Computed values

DFT (PBEsol) predicts that Fe2P (space group P-62m) has an isotropic shear modulus of 123 GPa, an isotropic Young's modulus of 314 GPa, an isotropic Poisson's ratio of 0.279, an elastic constant C11 of 387 GPa, an elastic constant C12 of 188 GPa and an elastic constant C13 of 148 GPa. vdW-DF2 predicts that Li2B4O7 (space group I41cd) has an isotropic shear modulus of 42.3 GPa, an isotropic Young's modulus of 95.0 GPa, an isotropic Poisson's ratio of 0.124, an elastic constant C11 of 125 GPa, an elastic constant C12 of 5.4 GPa and an elastic constant C13 of 26.6 GPa. When it is measured, the C11 is 127.6 GPa (single crystal, 298 K, plate resonance), the C12 is 4.6 GPa (single crystal, 298 K) and the C13 is 33.5 GPa (tetragonal (4mm), single crystal). revPBE+D3 gives Be2C (diberyllium carbide) (space group Fm-3m) an isotropic shear modulus of 267 GPa, an isotropic Young's modulus of 571 GPa, an isotropic Poisson's ratio of 0.0676, an elastic constant C11 of 622 GPa, an elastic constant C12 of 19.3 GPa and an elastic constant C13 of 19.3 GPa. In the lab, it shows a Young's modulus of 344 GPa (ceramic, 298 K, hot pressed, 92% dense, 90-96% pure, flexure) and a Poisson's ratio of 0.1 (ceramic, 298 K, hot pressed, 92% dense, 90-96% pure). RPBE gives wolframite-type magnesium tungsten oxide (space group P2/c) an isotropic shear modulus of 43.1 GPa, an isotropic Young's modulus of 115 GPa, an isotropic Poisson's ratio of 0.337, an elastic constant C11 of 196 GPa, an elastic constant C12 of 69.8 GPa and an elastic constant C13 of 81.5 GPa. vdW-DF-cx gives cubic cesium lead trichloride an isotropic shear modulus of 10.5 GPa, an isotropic Young's modulus of 27.5 GPa, an isotropic Poisson's ratio of 0.309, an elastic constant C11 of 57.8 GPa, an elastic constant C12 of 7.2 GPa and an elastic constant C13 of 7.2 GPa. In experiments on CsPbCl3 (Pm-3m), the shear modulus is 5.67 GPa (cubic perovskite, single crystal, 323 K, isotropic Hill average from single-crystal elastic constants, ultrasonic pulse) and the Poisson's ratio is 0.373 (cubic perovskite, single crystal, 323 K, isotropic Hill average from single-crystal elastic constants, ultrasonic pulse). vdW-DF-cx predicts that skutterudite rhodium triantimonide has an isotropic shear modulus of 54.9 GPa, an isotropic Young's modulus of 139 GPa, an isotropic Poisson's ratio of 0.263, an elastic constant C11 of 189 GPa, an elastic constant C12 of 52.0 GPa and an elastic constant C13 of 52.0 GPa. BEEF-vdW gives siderite (ferrous carbonate) an isotropic shear modulus of 36.0 GPa, an isotropic Young's modulus of 96.0 GPa, an isotropic Poisson's ratio of 0.334, an elastic constant C11 of 177 GPa, an elastic constant C12 of 96.1 GPa and an elastic constant C13 of 58.9 GPa. In the lab, FeCO3 (R-3c) shows a shear modulus of 51 GPa (siderite, isotropic polycrystal average), a Poisson's ratio of 0.32 (siderite, isotropic polycrystal average), a C11 of 229 GPa (by Brillouin spectroscopy), a C12 of 112 GPa (by Brillouin spectroscopy) and a C13 of 75 GPa (by Brillouin spectroscopy). In the lab, FeCO3 (siderite, R-3c) shows a Young's modulus of 125 GPa (film, 298 K, average, polycrystalline corrosion scale grown on carbon steel, Vickers micro-indentation). revTPSS predicts that cubic trihafnium tetranitride (space group I-43d) has an isotropic shear modulus of 155 GPa, an isotropic Young's modulus of 388 GPa, an isotropic Poisson's ratio of 0.250, an elastic constant C11 of 473 GPa, an elastic constant C12 of 152 GPa and an elastic constant C13 of 152 GPa.